{"formula": "Sr-Zr-Pd compound SrZrPd2", "sg": "P4/mmm, tetragonal", "xc": "rMS-RPBEl", "remark": "doubtful", "mean Fermi velocity [10⁵ m/s]": 4.140}
{"formula": "Zr-Ir-Zn compound ZrIr2Zn", "sg": "P4/mmm, tetragonal", "xc": "PBEsol", "remark": "doubtful", "mean Fermi velocity [10⁵ m/s]": 5.670}
{"formula": "Pt2CdAl", "sg": "P4/mmm", "xc": "LDA (VWN)+SOC", "remark": "doubtful", "mean Fermi velocity [10⁵ m/s]": 6.461}
{"formula": "CuZn2Si (copper zinc silicide)", "sg": "Pmm2, orthorhombic", "case": "at the lattice parameters of CuZn2Al", "xc": "HSE12s", "remark": "doubtful", "mean Fermi velocity [10⁵ m/s]": 9.031}
{"formula": "L10 AuCu", "sg": "P4/mmm, tetragonal", "xc": "HSE12", "remark": "doubtful", "mean Fermi velocity [10⁵ m/s]": 14.31}
{"formula": "BaGeSi", "sg": "P-6m2, hexagonal", "xc": "r2SCAN", "remark": "doubtful", "mean Fermi velocity [10⁵ m/s]": 5.033}
{"formula": "Ni-Sn compound NiSn2", "sg": "Fm-3m, cubic", "xc": "PBEsol", "remark": "doubtful", "mean Fermi velocity [10⁵ m/s]": 8.665}
{"formula": "LaIn2Al", "sg": "P4/mmm", "xc": "r2SCAN", "remark": "doubtful", "mean Fermi velocity [10⁵ m/s]": 6.379}
{"formula": "LaAlSn", "sg": "P-6m2", "xc": "PBEsol", "remark": "doubtful", "mean Fermi velocity [10⁵ m/s]": 3.516}
{"formula": "Ni-Cu-Al compound Ni2CuAl", "sg": "P4/mmm, tetragonal", "xc": "WC", "remark": "doubtful", "mean Fermi velocity [10⁵ m/s]": 4.465}
{"formula": "LaAlSi (lanthanum aluminum silicide)", "sg": "P-6m2, hexagonal", "xc": "LDA", "remark": "doubtful", "mean Fermi velocity [10⁵ m/s]": 4.051}
{"formula": "L12 CrPt3", "case": "-1.5% (001) biaxial strain", "xc": "LAK", "remark": "doubtful", "mean Fermi velocity [10⁵ m/s]": 3.005}
{"formula": "Ir3Li", "sg": "P4/mmm", "xc": "r2SCAN", "mean Fermi velocity [10⁵ m/s]": 4.873, "Drude plasma energy (mean over directions) [eV]": 6.519, "Drude plasma energy (in the basal plane) [eV]": 7.041, "Drude plasma energy (along c) [eV]": 5.324, "resistivity times mean free path, ρλ (mean over directions) [10⁻¹⁶ Ω m²]": 7.074, "resistivity times mean free path, ρλ (in the basal plane) [10⁻¹⁶ Ω m²]": 6.338}
{"formula": "dhcp Pd", "sg": "P63/mmc", "xc": "LDA", "mean Fermi velocity [10⁵ m/s]": 2.481, "energy relative to the fcc structure [meV/atom]": 13.19}
{"formula": "Mg-La compound MgLa", "sg": "P4/nmm, tetragonal", "xc": "revTPSS", "remark": "doubtful", "mean Fermi velocity [10⁵ m/s]": 3.709}
{"formula": "CaAuB (calcium gold boride)", "sg": "P-6m2, hexagonal", "case": "at the lattice parameters of CaIrB", "xc": "rVV10", "remark": "doubtful", "mean Fermi velocity [10⁵ m/s]": 5.544}
{"formula": "V-Rh-Pt compound VRh2Pt", "sg": "P4/mmm, tetragonal", "xc": "HSEsol", "mean Fermi velocity [10⁵ m/s]": 4.561}
{"formula": "Au-Al compound Au3Al", "sg": "R-3m, rhombohedral", "xc": "LDA", "remark": "doubtful", "mean Fermi velocity [10⁵ m/s]": 6.805}
{"formula": "Cu3Au-type PtCu3", "case": "-1.2% (001) biaxial strain", "xc": "PBEsol", "remark": "doubtful", "mean Fermi velocity [10⁵ m/s]": 5.727}
{"formula": "Ti-Pt-Ni-Zn compound TiPtNiZn", "sg": "I-4m2, tetragonal", "case": "uniaxial ε_[100] = -2.25%, ε⊥ = 0", "xc": "vdW-DF-cx", "mean Fermi velocity [10⁵ m/s]": 1.628, "energy relative to the unstrained cell [meV/atom]": 4.733, "uniaxial stress, positive in tension [GPa]": -5.325}
{"formula": "Sc-Rh-Cu compound ScRhCu2", "sg": "P4/mmm, tetragonal", "xc": "LDA", "remark": "doubtful", "mean Fermi velocity [10⁵ m/s]": 4.728}
{"formula": "B19 TiAu", "case": "+0.5% (001) biaxial strain", "xc": "r²SCAN+rVV10", "mean Fermi velocity [10⁵ m/s]": 3.636, "spin polarisation near the Fermi level [%]": 13.66, "largest spin moment on one atom [μB]": 0.976, "energy relative to the unstrained cell [meV/atom]": 0.668, "mean in-plane stress, positive in tension [GPa]": 1.139, "measured": "TiAu (Pmma): ordered moment = 0.15 μB (for Ti, at 2 K, by neutron diffraction, on a polycrystal)"}
{"formula": "Zn-Pt-Pd compound ZnPtPd2", "sg": "P4/mmm, tetragonal", "xc": "optB88-vdW", "remark": "doubtful", "mean Fermi velocity [10⁵ m/s]": 3.432}
{"formula": "Sr-Y compound Sr2Y", "sg": "I4/mmm, tetragonal", "case": "at the lattice parameters of Sr2Ca", "xc": "HSE06", "mean Fermi velocity [10⁵ m/s]": 2.439}